Formation energy: calculated and measured

### NbI4 (Cmc21)
| source | value | notes |
|---|---|---|
| r2SCAN+D4 | -0.578 eV/atom | calculated |
| r2SCAN+rVV10 | -0.573 eV/atom | calculated |
| lab | -260 kJ/mol, or -0.539 eV/atom | formation enthalpy |

### NdTl3 (Pm-3m)
| source | value | notes |
|---|---|---|
| DFT (r2SCAN) | -0.392 eV/atom | calculated |
| lab | -39.82 kcal/mol, or -0.4317 eV/atom | formation enthalpy, AuCu3 type, 298 K, DTA |

### K2S5 (P212121)
| source | value | notes |
|---|---|---|
| r2SCAN+rVV10 | -0.723 eV/atom | calculated |
| lab | -469 kJ/mol, or -0.6944 eV/atom | formation enthalpy, powder, 298.15 K, National Bureau of Standards selected value from evaluated thermochemical measurements |
| lab | -469 kJ/mol, or -0.694 eV per atom | formation enthalpy, at 298 K, from a table of recommended values |

### goethite (FeO(OH))
| source | value | notes |
|---|---|---|
| r2SCAN+U | -1.488 eV/atom | calculated |
| DFT (r2SCAN) | -1.445 eV/atom | calculated |
| DFT (PBE) | -1.155 eV/atom | calculated |
| lab | -561.9 kJ/mol, or -1.456 eV/atom | formation enthalpy, goethite |
| lab | -133.6 kcal/mol, or -1.448 eV/atom | formation enthalpy, α, goethite |